Calculations on barium cuprate (Cmmm) (uniaxial strain ε = -0.8% along [010]) with HSE12s yield a computed E_gap of 0.0 eV. With DFT-HSE06, we obtain for VZnCd2Al3 (C2/m) a computed E_gap of 0.0 eV. With DFT-r2SCAN, we obtain for ordered Mg0.5Zn0.5GaAlO4 (Imm2) (-1.5% biaxial strain in (001), no Poisson relaxation) a computed E_gap of 4.5 eV. Calculations on Cr2ZrTi2CN4 (Imm2) with DFT-HSE06 yield a computed E_gap of 0.0 eV. Calculations on Y4CoCuPd (P2/m) with DFT (LDA) yield a computed E_gap of 0.0 eV. Calculations on LiLa2FeO6 (R-3) (-2% equibiaxial strain in (11-20)) with HSEsol (remark: not the ground state) yield a computed E_gap of 2.4 eV. Calculations on C18H10Cl2O2S2 (P-1) with HISS yield a computed E_gap of 2.3 eV. Experimentally, it has an optical gap of 2.08 eV (295 K, optical spectroscopy). With TM, we obtain for Re3S3SeTe2 (Cm) (remark: doubtful: the gap is so narrow that the bands may be crossed or inverted) a computed E_gap of 0.1 eV. Calculations on 15R-zinc monosulfide with WC yield a computed E_gap of 2.4 eV. As measured, ZnS (zincblende, F-43m) has a band gap of 3.7 eV (300 K). With DFT-HSE06, we obtain for Li4HF3 (Pm-3m) a computed E_gap of 8.6 eV. With DFT-r2SCAN, we obtain for Mo2Cr3 (I4/mmm) a computed E_gap of 0.0 eV. Calculations on Ca2AuO2I (R-3m) with DFT-r2SCAN yield a computed E_gap of 2.6 eV. Calculations on Ca2N2Br (C2/c) (+1% equibiaxial strain in (010)) with DFT-r2SCAN yield a computed E_gap of 0.0 eV. With DFT-PBEsol, we obtain for Mn2NiPdAl4 (Pmmm) (+1.5% biaxial strain in the (001) plane) a computed E_gap of 0.0 eV. Calculations on Mg3ZnPb2S4Se2 (P1) (+0.75% biaxial strain in the (001) plane) with TPSSh yield a computed E_gap of 2.6 eV. With DFT-PBEsol, we obtain for HfTa2VC3 (R3m) (-1% biaxial strain in the (0001) plane) a computed E_gap of 0.0 eV. With DFT (LDA), we obtain for trizinc dinitride (P-3m1) a computed E_gap of 0.0 eV. In the lab, Zn3N2 (cubic anti-bixbyite, Ia-3) shows an optical gap of 1.35 eV (film, optical transmittance and reflectance). With DFT-HSE06, we obtain for Pt5Ag (P-62m) a computed E_gap of 0.0 eV. Calculations on scandium sesquiselenide (Fddd) (uniaxial strain ε = -1.5% along [001]) with DFT-HSE06 yield a computed E_gap of 1.4 eV. Measurements on unstrained Sc2Se3 (Fddd) find a band gap of 2.13 eV. Calculations on CaCdCu4O6 (Pmm2) with PBEsol+DMFT yield a computed E_gap of 1.8 eV. Calculations on ordered Zr0.5Ti0.5O2 (P-42_1m) (uniaxial strain ε = +2% along [001]) with evGW0@r2SCAN yield a computed E_gap of 4.3 eV. Experiment gives unstrained Zr0.5Ti0.5O2 (alloy, Pbcn) a band gap of 3.65 eV (diffuse reflectance at room temperature). With DFT-HSE06, we obtain for In2O3 (Pbca) a computed E_gap of 2.6 eV. When In2O3 (cubic, Ia-3) is measured, the band gap is 2.8 eV. With WC, we obtain for AuRhSe2 (P63/mmc) (remark: doubtful: the gap is so narrow that the bands may be crossed or inverted) a computed E_gap of 0.0 eV. Calculations on RbCuMnTe2 (I-4m2) (+2.4% uniaxial strain along [001], other dimensions held) with mBJ yield a computed E_gap of 0.9 eV.